Simulation summary

Sc2InS (space group R3m) was studied in HSE06 hybrid DFT, where its calculated band gap equals 0.0 eV.
Within vdW-DF-cx, Bi2TiHf3As2 (space group #164) (ordered, space group P-3m1, 50% unlike pairs) (remark: doubtful: it includes the strain energy of another functional's geometry) is found to have a formation energy of -0.6 eV per atom.
Within HSE06+BSE, HgCdBe6S8 (space group #216) is found to have a reflectance at 589 nm of 18.41 % and a refractive index at 589 nm of 2.503.
Ga4NP3 (space group #156) (uniaxial [1-100] strain of +2%, laterally clamped) was studied in r2SCAN meta-GGA, where its reflectance at 589 nm equals 27.87 %, its refractive index at 589 nm equals 3.224, its extinction coefficient at 589 nm equals 0.193, its refractive index at 193 nm equals 1.863 and its extinction coefficient at 193 nm equals 2.760.
CuIr2Zr3 (space group #65) (-4.5% axial strain in the [001] direction) was studied in r2SCAN meta-GGA, where its volume equals 18 Å³ per atom.
Within r2SCAN meta-GGA, Ni4Rh (space group #139) (+2% biaxial strain parallel to (001), zero out-of-plane strain) is found to have a net magnetic moment of 0.8 μB per atom.
ZrMo2CrN4 (space group P3m1) was studied in MACE-MPA-0 (machine-learned potential), where its formation energy equals -0.5 eV per atom.
As measured, unstrained Ag (Fm-3m) has a volume of 16.87 Å³/atom (diffraction). Ag (space group Fm-3m) (-1.5% biaxial strain in the (110) plane) was studied in SCC-DFTB (tight binding), where its volume equals 19 Å³ per atom.
t-HfO2 (shear strain of +3% between the [001] and [110] directions) was studied in DFT (PBEsol), where its energy relative to the unstrained cell equals 1.014 meV/atom and its shear stress equals 1.105 GPa.
ZnPt6Sb (space group #123) was studied in DFT (PBEsol), where its calculated band gap equals 0.0 eV.
Within HSE06+D3(BJ), WTaS2Te2 (space group #156) (-3.6% biaxial strain parallel to (0001), zero out-of-plane strain) is found to have a calculated band gap of 0.0 eV.
Within PET-OMat-S (machine-learned potential), Al2PtCo3Ir2 (space group #47) (+1% biaxial strain parallel to (001), zero out-of-plane strain) is found to have an energy relative to the unstrained cell of 3.228 meV/atom and a mean in-plane stress, positive in tension of 3.865 GPa.
CoMn15 (space group #65) was studied in SevenNet-0 (machine-learned potential) (remark: doubtful), where its lowest optical phonon at the zone centre (negative if imaginary) equals 36.42 cm⁻¹.
Within optB86b-vdW, ReUB3 (space group #194) is found to have a density of states within about 0.2 eV of the Fermi level of 0.728 states/eV per atom.
CuSrO6I (space group #163) (-3% biaxial strain parallel to (0001), zero out-of-plane strain) was studied in PET-OMat-S (machine-learned potential), where its energy relative to the unstrained cell equals 21.18 meV/atom and its mean in-plane stress, positive in tension equals -8.597 GPa.
Cu3MgS2TeSe (space group #6) was studied in PET-OMat-S (machine-learned potential), where its bulk modulus equals 61 GPa.
In the lab, unstrained PtFe (P4/mmm) shows a volume of 13.80 Å³/atom (diffraction). Within DFT (PBEsol), L10 PtFe (space group P4/mmm) (+1.6% biaxial strain in the (001) plane) (remark: not the ground state) is found to have a volume of 14 Å³ per atom.
Pd2NiSn4 (space group R-3m) (+4.5% uniaxial strain along [1-100]) was studied in DFT (PBEsol), where its density of states within about 0.2 eV of the Fermi level equals 0.374 states/eV per atom, its energy relative to the unstrained cell equals 9.120 meV/atom and its uniaxial stress, positive in tension equals 3.170 GPa.
Within HSE06+D3, C4H15B11Br6Pb (space group #2) is found to have a calculated band gap of 4.9 eV.
Within r2SCAN+D3(BJ), C6H6O4 (space group #4) (at a pressure of 1 GPa) is found to have a longest distance from H to its first shell of neighbours of 1.093 Å and a change in volume of -6.142 %.
In the lab, SnTe (cubic, Fm-3m) shows a formation enthalpy of -61.1 kJ/mol, or -0.317 eV/atom. Within HSE06 hybrid DFT, SnTe (space group #139) (remark: doubtful: it includes the strain energy of another functional's geometry) is found to have a formation energy of -0.2 eV per atom.
AlGa3N2As2 (space group #6) was studied in DFT-LDA (remark: doubtful: it includes the strain energy of another functional's geometry), where its formation energy equals -0.4 eV per atom.
In the lab, unstrained TiS2 (hexagonal, P-3m1) shows a density of 3.22 g/cm³. c-TiS2 (ε_biax = +1% in the (110) plane) was studied in r2SCAN meta-GGA, where its density equals 3.107 g/cm³, its mean distance to the nearest neighbour equals 2.431 Å, its shortest distance from Ti to its first shell of neighbours equals 2.428 Å, its longest distance from Ti to its first shell of neighbours equals 2.437 Å and its strain normal to the (110) plane equals -0.539 %.
Mg2TeO5 (space group #63) was studied in RS-DDH, where its calculated smallest direct gap equals 5.333 eV and its median energy of the optical transitions equals 13.09 eV.